Computed values

Crystal, Symmetry, System, Functional, Remark, Result, experiment
trigonal Nb2V4O9, P3c1, -, r²SCAN+U, -, computed electronic band gap 0.6 eV, -
orthorhombic LiBa3Ru2O9, Cmcm, -, "Meep, on r²SCAN with the gap of HSE06", -, extinction ratio of the wire grid at 248 nm 8.5 dB; wire-grid transmittance T at λ = 248 nm 69 %, -
orthorhombic CaZnNI, Pbca, -, r²SCAN+rVV10, -, bulk elastic modulus 43 GPa, -
tetragonal Sr2NiTiO5, P4/mmm, -, the Bethe-Salpeter equation (on r²SCAN's bands), -, BSE-calculated electron–hole binding energy of the lowest-lying spin-singlet exciton 0.718 eV; energy difference ΔE between the first non-dark singlet state and the lowest singlet state 718 meV; exciton singlet–triplet splitting 676.5 meV, -
cubic PbTe2, Pa-3, -, DFT-HSE06, without spin-orbit coupling, computed electronic band gap 0.7 eV, -
cubic Tl2Hg3S4, P-43m, -, DFT-r2SCAN, -, density ρ 7.11 g/cm3; formation energy ΔEcp relative to the most competing phases 343 meV/atom; E_coh per atom 1.90 eV per atom; DOS at the Fermi level 0.24 per eV per atom, -
orthorhombic TlNbSe3, Cmc21, -, DFT-HSE06, -, computed electronic band gap 0.0 eV, -
cubic Ba2ZnTeO6, Fm-3m, "temperature: 300, bands: hse06, carriers: electrons, doping: 19", derived from HSE06 and from r²SCAN's bands fitted to HSE06's (with spin-orbit coupling), -, computed band-gap energy (incl. SOC) 2.75 eV, "Ba2ZnTeO6 (12-layer polytype, R-3m): band gap 3.52 eV (powder, UV-visible absorption)"